DFT results

tetragonal scheelite BiVO4 in I41/a was studied in PBEsol, where its lattice constant a equals 5.107 Å and its lattice constant c equals 11.58 Å. Experimentally, BiVO4 (I41/a) has a = 5.147, c = 11.722 Å (tetragonal scheelite type).

Within HSE06, the LaInOSe2 (100) surface in P4/nmm, #129 (4.1 Å film) is found to have an electron affinity of 3.15 eV.

Within HISS, NiTaO4 (nickel tantalum oxide) in I41md, #109 is found to have a calculated band gap of 2.92 eV.

Within r2SCAN, the triclinic copper tungstate (110) surface in P-1, #2 (3.4 Å film) (remark: not the ground state) is found to have a net moment of 0.17 μB/atom.

Within r2SCAN, a (100)-cut slab of rubidium superoxide (RbO2) (about 10 Å thick, with Cs for the outermost Rb) is found to have a density of states within about 0.2 eV of the Fermi level of 1.948 states/eV per atom.

A substitutional Hf impurity at the In site (Hf_In) (6-fold site) in Pt-In compound Pt2In3 in P-3m1, #164 (1 in 18) was studied in r2SCAN, where its substitution energy equals -0.75 eV.

the ordered Ta0.5Nb0.5Se4 (100) surface in P422, #89 (5.9 Å film) was studied in r2SCAN, where its work function equals 4.32 eV.

The (10-10) surface of Sc6RuGa2 in P-62m (19.8 Å film) was studied in PBEsol, where its density of states within about 0.2 eV of the Fermi level equals 1.301 states/eV per atom.

Within HSE06, the (110) surface of Ni8P (nickel phosphide) in I4/mmm, #139 (10.3 Å film) is found to have a calculated band gap of 0.00 eV.

Within PBEsol, the (110) surface of Mg-Au-Al compound MgAu8Al2 in C2/m, #12 (7.7 Å film) (remark: doubtful) is found to have a density of states within about 0.2 eV of the Fermi level of 0.294 states/eV per atom.

Ra2ZrO4 (radium zirconium oxide) in I4/mmm, #139 was studied in PBEsol, where its bulk modulus equals 109 GPa.

Within PBEsol, a substitutional Al impurity at the As site (Al_As) in La4BiAs2 (lanthanum bismuth arsenide) in P21/m, #11 (1 in 8) is found to have a density of states within about 0.4 eV of the Fermi level of 0.806 states/eV per atom.

Within HSE06, lithium aluminum selenide (LiAlSe2) in I-42d, #122 is found to have a calculated band gap of 3.97 eV. In experiments on LiAlSe2 (Pna21), the band gap is 3.6 eV (powder, optical band gap).

Within r2SCAN, a neutral Sr-on-Si antisite in SrSiO3 in Pm-3m (40-atom cell) (remark: doubtful) is found to have a net spin moment of the cell of 1.998 μB.

Rb2MoWBr12 (rubidium molybdenum tungsten bromide) in R-3m, #166 was studied in PBEsol, where its volume equals 31.8 Å³/atom.

Within HSE06, the (001) surface of Sr-Pd compound Sr2Pd in Pnma, #62 (14.5 Å film) is found to have a calculated band gap of 0.00 eV.

Within HISS, the Bi2Te2Se (100) surface in P21/m, #11 (12.3 Å film) is found to have a calculated smallest direct gap of 1.039 eV. In experiments on Bi2Te2Se (R-3m), the band gap is 0.3 eV (n-type).

A substitutional Nb impurity at the Zr site (Nb_Zr) (site 3 of 6) in Zr6O11 (zirconium oxide) in Pmm2, #25 (16.7% Nb) was studied in r2SCAN, where its net spin moment of the cell equals 1 μB and its largest spin moment on one atom equals 0.627 μB.

Within PBEsol, Al substituting for Fe (site 1 of 4) in Fe2Co3 in P3m1 (25% Al) (remark: doubtful) is found to have a density of states within about 0.4 eV of the Fermi level of 1.263 states/eV per atom, a spin polarisation near the Fermi level of -7.75 %, a net spin moment of the cell of 5.865 μB and a largest spin moment on one atom of 1.613 μB.

Within M08-SO, neutral antisite Sb on the P sublattice (Sb_P) in Al4P2AsSb in Amm2, #38 (48-atom cell) is found to have a calculated widest gap near the Fermi level of 2.859 eV and a calculated gap between filled and empty levels of 2.859 eV.

A substitutional Ni impurity at the B site (Ni_B) in MnB2SnO6 in R-3, #148 (1 in 8) was studied in LDA (remark: doubtful: the moment doesn't fit the electron count, so bands are partly filled on this k-mesh), where its net spin moment of the cell equals 19.3 μB and its largest spin moment on one atom equals 4.414 μB.

Within r2SCAN, a substitutional Sb impurity at the S site (Sb_S) (next to 2 Ac, 1 La and 3 Rb) in Rb2AcLaS4 (rubidium actinium lanthanum sulfide) in P2/m, #10 (1 in 16) is found to have a calculated widest gap near the Fermi level of 1.436 eV and a calculated gap between filled and empty levels of 0.493 eV.

Within HSE06, the (100) surface of Gd-Pd-In compound Gd2Pd2In in P4/mbm, #127 (3.8 Å film) is found to have a net moment of 2.93 μB/atom.

Within HSE06, Co4Fe4Pd3PtNi4 in C2/m, #12 (remark: doubtful: it includes the strain energy of another functional's geometry) is found to have an energy of formation of -0.24 eV/atom.

A substitutional In impurity at the Pb site (In_Pb) in Sc-Pd-Pb compound Sc2Pd2Pb in P4/mbm, #127 (1 in 6) was studied in r2SCAN, where its lattice constant a equals 7.629 Å, its lattice constant c equals 3.335 Å, its mean distance from the doped site to its 14 nearest neighbours equals 3.187 Å and its change in volume per atom equals -0.488 %.

SnSi3S4Te4 in P1 was studied in LAK, where its onset of strong absorption (10 per μm) equals 2.676 eV, its reflectance at 589 nm equals 25.35 %, its refractive index at 589 nm equals 3.008, its extinction coefficient at 589 nm equals 0.234, its refractive index at 193 nm equals 2.146 and its extinction coefficient at 193 nm equals 1.772.

A substitutional Ta impurity at the Hf site (Ta_Hf) in Mg-Hf-Zr-Pd compound MgHfZrPd in P4mm, #99 (1 in 8) was studied in PBEsol, where its density of states within about 0.4 eV of the Fermi level equals 0.607 states/eV per atom.

Within r2SCAN, Co substituting for Al in AgAlTe2 in I-42d (1 in 8) is found to have a lattice constant a of 6.336 Å, a lattice constant c of 12.15 Å, a mean distance from the doped site to its 4 nearest neighbours of 2.566 Å and a change in volume per atom of -0.960 %.

The (11-20) surface of CsY2TlSe4 (cesium yttrium thallium selenide) in P-6m2, #187 (6.2 Å film) was studied in optPBE-vdW, where its calculated smallest direct gap equals 1.555 eV.

A substitutional Cd impurity at the Ge site (Cd_Ge) in β-molybdenum digermanide in I4/mmm, #139 (5.56% Cd) was studied in LDA, where its density of states within about 0.4 eV of the Fermi level equals 0.334 states/eV per atom.

the Cr-Ir-Al compound CrIrAl2 in Fm-3m, #225 was studied in PET-OMat-S (machine-learned potential), where its lowest optical phonon at the zone centre (negative if imaginary) equals 176.3 cm⁻¹.

Within HSE06, the (100) surface of MoCoP (molybdenum cobalt phosphide) in Pnma, #62 (8.6 Å film) (remark: doubtful: it includes the strain energy of another functional's geometry) is found to have a surface energy of 3.35 J/m2.